Computed values

orthorhombic TaRh (Pmma) by N12 → DOS within ~0.4 eV of EF 0.837 states/eV per atom
gray arsenic, -1% uniaxial strain along [1-100] by LDA (remark: without LO-TO splitting) → highest-frequency Γ mode without LO–TO splitting 238 cm⁻¹ [lab value: As (R-3m): highest zone-centre phonon = 256 cm⁻¹ (at room temperature, by Raman spectroscopy, on a single crystal)]
trigonal AuAgCu₂In₂ (P3m1) by PET-OMat-S (machine-learned potential) → atomic volume 17 A^3/atom
Sc4Ir2Zn (R-3m) by PET-OMat-S (machine-learned potential) (remark: without LO-TO splitting) → highest-frequency Γ mode without LO–TO splitting 259 cm⁻¹
ScNi4Li (F-43m) by SevenNet-l3i5 (machine-learned potential) → heat of formation -0.4 eV/atom
hexagonal W₂MoSe₆ (P-6m2) by PET-OMat-S+D3(BJ) (machine-learned potential) → atomic volume 20 A^3/atom
rhombohedral AuSbO₂ (R-3m) by HSE06 → computed energy band gap 0.0 eV
orthorhombic BaCoO₂ (Cmme), +1.5% biaxial strain in the (010) plane by PBEsol → atomic volume 14 A^3/atom [lab value: unstrained BaCoO2 (P3121): volume = 16.62 Å³/atom (diffraction)]
monoclinic Ag₂CrGaO₄ (C2/m) by HSE06 → net magnetic moment μ 0.0 μB per atom
rhombohedral WNbV₂C₃ (R3m) by RPA@r²SCAN → heat of formation -0.4 eV/atom
cubic Ru₃As (Pm-3n), on the lattice of Fe3As by HISS → computed energy band gap 0.0 eV
Sc6IrCo5 (Cmmm), +4.5% uniaxial strain along [001], other dimensions held by HSE12s → net magnetic moment μ 0.2 μB per atom